First-principles data

Within DFT-PBEsol, TaWCSi (Pmm2, No. 25) is found to have an enthalpy of formation of -0.1 eV atom⁻¹.

In the lab, Al2MgC2 (P-3m1) shows a volume of 11.49 Å³/atom (298 K, diffraction). Within DFT (LDA), T2-Al2MgC2 is found to have a cell volume per atom of 11 Å³/atom.

Within DFT-PBEsol, ZnMgSe2 (R3m, No. 160) is found to have a cell volume per atom of 24 Å³/atom.

Within PET-OMat-S (machine-learned potential), TaVC (P3m1) is found to have a bulk elastic modulus of 221 GPa.

Experiment gives AlSb (F-43m) a volume of 28.86 Å³/atom (diffraction). Within WC, B3 aluminium antimonide is found to have a cell volume per atom of 30 Å³/atom.

In experiments on Li2Te (Fm-3m) at ambient pressure, the volume is 22.93 Å³/atom (diffraction). Within r2SCAN+rVV10, antifluorite dilithium telluride (at 4.5 GPa) is found to have a cell volume per atom of 20 Å³/atom.

As measured, LiI (Fm-3m) has a band gap of 5.9 eV. Within hybrid DFT (HSE06), NaCl-type lithium iodide is found to have a theoretical smallest direct gap of 5.716 eV.

In experiments on BeS (F-43m), the band gap is 5.5 eV. zinc-blende BeS (F-43m) was studied in GW (G0W0@PBE), where its theoretical band gap equals 4.4 eV.